WMoSe4 in R3m, neutral Mo vacancy, 24-atom cell
functional: TASK
calculated largest eigenvalue gap in the neighborhood of the Fermi level: 0.552 eV
calculated HOMO-LUMO energy gap ΔEHL: 0.000 eV
experiment: Mo0.5W0.5Se2 (monolayer, P63/mmc): optical gap 1.57 eV (monolayer, 300 K, photoluminescence)

Sc4PdGa3 in #123, (110) surface plane, d_slab = 4.7 Å
functional: HSE12
calculated band-gap energy: 0.00 eV

SrCuAs in #109, silver-on-strontium substitution (AgSr), 1 of 10 replaced
functional: DFT (r2SCAN)
substitutional energy: 3.40 eV

Sn2Ge5 in #2, neutral germanium antisite on the tin site (GeSn) (next to 3 Ge and 1 Sn), supercell size: 28 atoms
functional: DFT (r2SCAN)
mean outward relaxation of the nearest neighbours around the defect: -0.131 Å
displacement d_max of the most displaced host atom: 0.150 Å

Mo3GeSi5 in #44, (010) surface plane, d_slab = 19.3 Å
functional: DFT (LDA)
work function Φ: 5.05 eV

InGaSe2 in C2/m
functional: r²SCAN+D4
calculated minimum direct band gap: 1.135 eV

MgZrAuAg in #216, niobium-on-zirconium substitution (NbZr), 1 of 8 replaced
functional: DFT (r2SCAN)
electronic density of states near the Fermi level (within about 0.4 eV): 0.428 states/eV per atom

CaAu4Ag2 in I4/mmm, (101) surface, 12.8 Å film
functional: DFT (r2SCAN)
work function Φ: 4.60 eV

NbMoWSe6 in Cm
functional: HSE06+D3(BJ)
calculated band-gap energy: 0.00 eV

KCaSbI6 in P312
functional: MACE-MPA-0+D3(BJ) (machine-learned potential)
volume: 44.1 Å³ per atom

TiTa5W6 in Immm, (001) surface, 13.6 Å film
functional: DFT (r2SCAN)
work function Φ: 4.89 eV

wurtzite CdO in P63mc
functional: B1WC
volume: 16.1 Å³ per atom
experiment: CdO (Fm-3m): volume 12.94 Å³/atom (diffraction)